PBEsol predicts that AgIn (space group P4/mmm) (+0.5% equibiaxial strain in (100)) has a volume of 20 Å³/atom.
CHGNet 0.3.0 (machine-learned potential) predicts that SrZnO2 (space group P3m1) (at 0.5 GPa) has an elastic constant C44 of 17.45 GPa, a Poisson's ratio (Hill average) of 0.417, a longitudinal speed of sound in a polycrystal of 4.785 km/s, a transverse speed of sound in a polycrystal of 1.802 km/s and an elastic Debye temperature of 236.4 K.
SevenNet-l3i5+D3(BJ) (machine-learned potential) gives InAlPSb (space group Pmm2) ((010) in-plane biaxial strain of +1.5%, no out-of-plane cell relaxation) an energy relative to the unstrained cell of 5.379 meV/atom and a mean in-plane stress, positive in tension of 2.052 GPa.
PBEsol gives cation-ordered wurtzite Zn3WN4 ((100) in-plane biaxial strain of -3.6%, no out-of-plane cell relaxation) (remark: doubtful) a mean electron effective mass of 1.46 m_e.
revPBE predicts that SrCoPO2 (space group P4/mmm) (remark: doubtful: it includes the strain energy of another functional's geometry) has a formation energy of -0.6 eV/atom.
PBE predicts that ScTaPd2Pb2 (space group R3m) (remark: doubtful) has a hole mass (harmonic mean over directions) of 0.881 m_e.
AM05 predicts that RuO2 (space group P42/mnm) has a density of states within about 0.2 eV of the Fermi level of 0.581 states/eV per atom.
SevenNet-l3i5 (machine-learned potential) predicts that LuNbO4 (space group P21) (remark: without LO-TO splitting) has a highest zone-center phonon frequency of 742 cm-1.
r²SCAN+D3(BJ) gives Sn2GeSi (space group Pmm2) (+1% biaxial strain in the (001) plane, other dimensions held) a theoretical band gap of 0.0 eV.
PBEsol gives FeB (space group Pnma) (-2% biaxial strain in the (010) plane) a theoretical band gap of 0.0 eV. In the lab, unstrained FeB (Pnma) shows a band gap of 0 eV (a metal, no gap).
SevenNet-0 (machine-learned potential) predicts that HfTi3Si4 (space group Pm) (-2% equibiaxial strain in (001)) has an energy relative to the unstrained cell of 8.193 meV/atom and a mean in-plane stress, positive in tension of -4.382 GPa.
SevenNet-0 (machine-learned potential) predicts that D019 MoRh3 (space group P63/mmc) has a volume of 14 Å³/atom. In experiments on it, the volume is 14.02 Å³/atom (diffraction).